| formula | space group | case | method | remark | result | measured |
|---|---|---|---|---|---|---|
| Hf3Ta3Sn2 | R32 | - | r2SCAN meta-GGA | - | energy of formation -0.11 eV/atom | - |
| CuPSe | Pmn2_1 | - | optB88-vdW | - | volume 18.6 Å³/atom | - |
| InSb2O4Br | P4/mmm | - | DFT-LDA | - | bulk modulus 91 GPa | - |
| In3GaAl2As6 | P3m1 | - | DFT (PBEsol) | without LO-TO splitting | top optical phonon 358 cm-1 | - |
| Zr3MoRh2 | P4/mmm | - | mBEEF | doubtful: it includes the strain energy of another functional's geometry | energy of formation -0.64 eV/atom | - |
| CuZn2AlS4 | I-42m | - | r2SCAN meta-GGA | - | hole mass (harmonic mean over directions) 0.779 m_e | - |
| chalcopyrite silver aluminum sulfide | - | - | r²SCAN+D3(BJ) | - | volume 20.9 Å³/atom | volume = 20.80 Å³/atom (diffraction) |
| AgInCl4 | I-4 | under 1.5 GPa pressure | r2SCAN meta-GGA | without LO-TO splitting | top optical phonon 319 cm-1 | - |
| Pb3SnS4 | C2/m | +1.5% biaxial (001) strain at constant perpendicular cell length | r2SCAN meta-GGA | - | mean distance to the nearest neighbour 2.957 Å; shortest distance from Pb to its first shell of neighbours 2.966 Å; longest distance from Pb to its first shell of neighbours 3.040 Å | - |
| Fe2AsPTe2 | P-1 | - | HSE06 hybrid DFT | - | mean distance from As to its 3 nearest neighbours 2.312 Å | - |
| Mo2Ga | I4/mmm | - | HSE06 hybrid DFT | - | density of states within about 0.2 eV of the Fermi level 0.626 states/eV per atom; mean Fermi velocity 4.704 10⁵ m/s | - |
| Sn2AsTe | R-3m | - | DFT (PBEsol) | - | bulk modulus 59 GPa | - |
| Hf2NbIn | Cmmm | - | vdW-DF-C09 | - | density of states within about 0.4 eV of the Fermi level 0.997 states/eV per atom | - |
| Ba3O2Se | P-3m1 | - | B1WC | - | calculated band gap 2.43 eV | - |
| Sc3In2Al2N7 | R-3m | ε_biax = +2% in the (0001) plane | r2SCAN meta-GGA | - | lowest optical phonon at the zone centre (negative if imaginary) 73.46 cm⁻¹ | - |
| CuAt | F-43m | - | DFT (PBEsol) | - | energy of formation -0.09 eV/atom | - |